Calculations on Cu₂SiS₃ (space group Cmc2₁, #36) (-2% isotropic strain within the (001) plane) with HSE06 yield a lattice constant a of 10.79 Å, a lattice constant b of 6.296 Å, a lattice constant c of 6.129 Å, a density of 4.008 g/cm³, a mean distance to the nearest neighbour of 2.160 Å and a shortest distance from Si to its first shell of neighbours of 2.078 Å. As measured, Cu2SiS3 (high-temperature form, Cmc21) has a = 3.684, c = 6.004 Å (298 K, on the paper's own axes). As measured, unstrained Cu2SiS3 (high-temperature form, Cmc21) has a density of 3.81 g/cm³.
With HSE06, we obtain for SrGaAlSe₄ (space group P4/nbm, #125) a formation energy of -1.32 eV per atom.
Calculations on B₂S₃ (space group Cmc2₁, #36) (under uniaxial strain of -0.5% in the [100] direction) with GGA-PBEsol yield a calculated smallest direct gap of 1.804 eV.
With r²SCAN, we obtain for SrAl2GaSi (space group I4mm) (remark: without LO-TO splitting) a highest zone-center phonon of 332 cm⁻¹.
Calculations on SrAg₂Sn₂ (space group I4/mmm, #139) with GGA-PBEsol yield a formation energy of -0.40 eV per atom.
Calculations on Y₂AgP₂O (space group C2/m, #12) with GGA-PBEsol yield a lowest optical phonon at the zone centre (negative if imaginary) of 83.33 cm⁻¹.
With DD-PBE0, we obtain for chalcopyrite AgAlS2 (space group I-42d) (+2.4% biaxial strain in the (001) plane) a calculated smallest direct gap of 3.225 eV. In the lab, unstrained AgAlS2 (I-42d) shows a band gap of 3.13 eV (single crystal, room-temperature gap).
Calculations on TaSi7C2Ge6 (space group Imm2) with HSE06 yield a density of states within about 0.4 eV of the Fermi level of 0.175 states/eV per atom.
With HSE06, we obtain for Zr2ZnN (space group C2/m) a density of states within about 0.4 eV of the Fermi level of 0.363 states/eV per atom and a highest zone-centre vibration of the computed cell of 529.6 cm⁻¹.
Calculations on TaPt₂ (space group Cmcm, #63) with HSE06 yield a volume of 16.0 Å³ per atom. As measured, it has a volume of 15.90 Å³/atom (diffraction).
With PET-OMAD-S (machine-learned potential), we obtain for LiHSe (space group R3m) a volume of 14.8 Å³ per atom.
Calculations on LaAu2Zn2 (space group Fmmm) with LDA yield a density of states within about 0.4 eV of the Fermi level of 0.582 states/eV per atom.
Calculations on Zn₂InPN₄ (space group I-4, #82) with r²SCAN+rVV10 (remark: doubtful) yield a hole mass (harmonic mean over directions) of 0.989 m_e.
Calculations on ZnThBr₆ (space group C2/m, #12) with rVV10 yield a calculated smallest direct gap of 2.481 eV.
Calculations on Sr₃CaN₂F₂ (space group R-3m, #166) with r²SCAN (remark: doubtful) yield a hole mass (harmonic mean over directions) of 2.290 m_e.
Calculations on GdCoSi (space group P4/nmm) with SOGGA yield a magnetic moment of 2.41 μB per atom.
Calculations on Ta₄C (space group I4₁/amd, #141) with HSE06 yield a formation energy of -0.14 eV per atom.
Calculations on InAl₃PSb₃ (space group R3m, #160) (under uniaxial strain of -1% in the [11-20] direction) with GGA-PBEsol yield a calculated band gap of 0.25 eV.
Calculations on InB₃P₂As₂ (space group P3m1, #156) with GGA-PBEsol (remark: without LO-TO splitting) yield a highest zone-center phonon of 773 cm⁻¹.
With SCAN+rVV10, we obtain for InGaSeTe (space group P1, #1) a volume of 29.3 Å³ per atom.
Calculations on MgHg₃SeTe₃ (space group R3m, #160) with r²SCAN yield a lowest optical phonon at the zone centre (negative if imaginary) of 15.89 cm⁻¹.
With GGA-PBEsol, we obtain for Na2YAgBr6 (space group R3) an electron effective mass of 0.44 electron masses.
Calculations on Sr₃Zn₄ (space group Immm, #71) with HSE06 yield a lowest optical phonon at the zone centre (negative if imaginary) of 55.98 cm⁻¹.
With HSE06, we obtain for In2GaAlP3Sb (space group Cm) (+2% biaxial strain in the (001) plane, other dimensions held) (remark: without LO-TO splitting) a highest zone-center phonon of 364 cm⁻¹.